Simulation summary

crystal; space group; case; theory; remark; computed band gap [eV]; experimental value
AlN; Fm-3m; +1.6% uniaxial strain along [111]; hybrid DFT (HSE06); -; 5.84; unstrained AlN (P63mc): band gap = 6.0 eV (direct)
Au₅Cd; P6̄2m; -; r2SCAN+SOC; -; 0.00; -
Ba₃SrZn₂S₆; Cm; -; r2SCAN+D4+SOC; -; 2.48; -
ScSbSe₃; P2₁/m; -; rVV10; -; 0.67; -
Sc5Cr; Cmmm; -; DFT (r2SCAN); not the ground state; 0.00; -
Li₆YLuAs₄; C2/m; -; N12; -; 0.00; -
LiO; Immm; -; DFT (r2SCAN); -; 2.40; LiO (P63/mmc): optical gap = 3.0 eV (powder, 295 K, UV/Vis diffuse reflectance)
CaZrN₂; R3̄m; +0.5% equibiaxial strain in (0001); HSEsol; -; 1.36; -